Simulation summary

With r²SCAN0, we obtain for alpha-Bi2O5Se a lattice constant a of 11.511 Å, a lattice constant b of 16.263 Å and a lattice constant c of 5.463 Å. When Bi2O5Se (Aem2) is measured, a = 11.425, b = 16.244, c = 5.487 Å (293 K, diffraction, on the paper's own axes). Calculations on karrooite (MgTi2O5) (Cmcm) with rev-vdW-DF2 yield a lattice constant a of 3.737 Å, a lattice constant b of 9.758 Å and a lattice constant c of 10.056 Å. As measured, it has a = 3.745, b = 9.749, c = 9.991 Å (powder XRD, on the paper's own axes). Calculations on C15 Laves phase Ir2Ce with r²SCAN+D3 yield a lattice constant a of 7.550 Å. In experiments on it, a = 7.571 Å (C15 Cu2Mg type). Calculations on InCdCsTe3 (C2/c, #15) with PBE yield a lattice constant a of 12.865 Å, a lattice constant b of 12.865 Å, a lattice constant c of 24.901 Å and a cell angle β of 97.42 degrees. With LDA, we obtain for wurtzite aluminum nitride a lattice constant a of 3.089 Å and a lattice constant c of 4.943 Å. Experiment gives it a = 3.111, c = 4.979 Å (wurtzite). With optB86b-vdW, we obtain for alpha-strontium aluminate a lattice constant a of 5.190 Å, a lattice constant b of 8.817 Å, a lattice constant c of 8.423 Å and a cell angle β of 93.59 degrees. When it is measured, a = 8.444, b = 8.822, c = 5.16 Å (298 K, powder diffraction, on the paper's own axes). With r²SCAN+rVV10, we obtain for AgInTe2 (silver indium telluride) (I-42d, #122) a lattice constant a of 6.481 Å and a lattice constant c of 12.740 Å. Experiment gives it a = 6.42, c = 12.59 Å (chalcopyrite, 298 K). Calculations on infinite-layer NiLaO2 with MS2 yield a lattice constant a of 3.941 Å and a lattice constant c of 3.333 Å. When it is measured, a = 3.958, c = 3.363 Å (infinite-layer tetragonal, 300 K, powder XRD). With r²SCANh, we obtain for K2Cd(CN)4 (potassium tetracyanocadmate) (Fd-3m, #227) a lattice constant a of 12.864 Å. As measured, it has a = 12.84 Å (spinel). Calculations on CaAl4O7 (calcium dialuminate) (C2/c, #15) with r²SCAN+D4 yield a lattice constant a of 12.813 Å, a lattice constant b of 8.852 Å, a lattice constant c of 5.436 Å and a cell angle β of 106.41 degrees. When it is measured, a = 12.894, b = 8.89, c = 5.449 Å (powder, X-ray diffraction, on the paper's own axes). With LDA, we obtain for Au2Zr (I4/mmm, #139) a lattice constant a of 3.517 Å and a lattice constant c of 8.655 Å. Measurements on Au2Zr (I4/mmm) find a = 3.544, c = 8.732 Å (MoSi2 type). Calculations on AgCs2F4 (Cmce, #64) with vdW-DF2 yield a lattice constant a of 14.676 Å, a lattice constant b of 6.604 Å and a lattice constant c of 6.604 Å. With PBE, we obtain for fluorite-type strontium chloride a lattice constant a of 7.041 Å. In experiments on it, a = 6.977 Å (fluorite type). Calculations on KSb5S8 (Pc, #7) with MS2 yield a lattice constant a of 8.321 Å, a lattice constant b of 19.522 Å, a lattice constant c of 12.157 Å and a cell angle β of 131.80 degrees. Calculations on pyrite-type silicon diphosphide (Pa-3, #205) with LAK yield a lattice constant a of 5.743 Å. Experiment gives it a = 5.707 Å (298 K, diffraction). With vdW-DF2, we obtain for zinc-blende BeSe (F-43m) a lattice constant a of 5.267 Å. In the lab, it shows a = 5.139 Å (sphalerite, 298 K). Calculations on HgBaSe2 (Pmc21, #26) with rVV10 yield a lattice constant a of 4.429 Å, a lattice constant b of 15.128 Å and a lattice constant c of 7.698 Å. Experimentally, HgBaSe2 (Pmc21) has a = 4.358, b = 14.881, c = 7.59 Å (153 K, diffraction, on the paper's own axes). Calculations on scheelite strontium tungstate (I41/a, #88) with BLYP yield a lattice constant a of 5.548 Å and a lattice constant c of 12.303 Å. In experiments on it, a = 5.4 Å (tetragonal). Calculations on Ni3Si (Pm-3m) with HSEsol yield a lattice constant a of 3.431 Å. As measured, it has a = 3.504 Å (Cu3Au type). Calculations on zircon-type lutetium orthovanadate with MS2 yield a lattice constant a of 7.029 Å and a lattice constant c of 6.195 Å. In experiments on it, a = 7.023, c = 6.231 Å (powder XRD at ambient conditions). With SCAN, we obtain for calcite-type magnesium carbonate a lattice constant a of 4.619 Å and a lattice constant c of 14.867 Å. Measurements on it find a = 4.633, c = 15.013 Å (magnesite, single crystal, X-ray diffraction). With PBE0, we obtain for MgCu2-type Pt2Tm a lattice constant a of 7.589 Å. Experiment gives Pt2Tm (Fd-3m) a = 7.556 Å (MgCu2 type (C15)). With LDA, we obtain for Ba2B10O17 (P-1, #2) a lattice constant a of 6.647 Å, a lattice constant b of 9.696 Å, a lattice constant c of 9.977 Å, a cell angle α of 76.46 degrees, a cell angle β of 82.68 degrees and a cell angle γ of 73.18 degrees. With PBEsol, we obtain for CrF2 (chromium(II) fluoride) (P21/c, #14) a lattice constant a of 3.636 Å, a lattice constant b of 4.585 Å, a lattice constant c of 5.436 Å and a cell angle β of 120.57 degrees. In the lab, CrF2 (P21/c) shows a = 3.513, b = 4.713, c = 5.565 Å (293 K, powder XRD, on the paper's own axes). With LDA, we obtain for skutterudite Ru4LaP12 a lattice constant a of 7.990 Å. When it is measured, a = 8.056 Å (filled skutterudite, Sn flux grown). Calculations on chalcopyrite zinc tin antimonide with r²SCAN+D3 yield a lattice constant a of 6.276 Å and a lattice constant c of 12.591 Å. Experiment gives it a = 6.273, c = 12.546 Å (chalcopyrite, 298 K). With RPBE, we obtain for Pd3Li2B (P4332, #212) a lattice constant a of 6.879 Å. Experimentally, it has a = 6.7 Å (polycrystal, electron diffraction). With r2SCAN, we obtain for chromium germanium carbide MAX phase a lattice constant a of 3.026 Å and a lattice constant c of 12.041 Å. Experimentally, it has a = 2.954, c = 12.08 Å (MAX phase). Calculations on alpha-iron tetraphosphide with r²SCAN+D3 yield a lattice constant a of 4.590 Å, a lattice constant b of 13.570 Å, a lattice constant c of 6.957 Å and a cell angle β of 101.56 degrees. With HSEsol, we obtain for WB4 (tungsten tetraboride) (P63/mmc, #194) a lattice constant a of 2.929 Å and a lattice constant c of 10.896 Å. With r2SCAN, we obtain for NbTbBa2O6 (I4/m, #87) a lattice constant a of 5.975 Å and a lattice constant c of 8.518 Å. In the lab, NbTbBa2O6 (I4/m) shows a = 5.984, c = 8.482 Å (diffraction). With PBE+D3, we obtain for CsCl-type IrY a lattice constant a of 3.393 Å. As measured, it has a = 3.4 Å.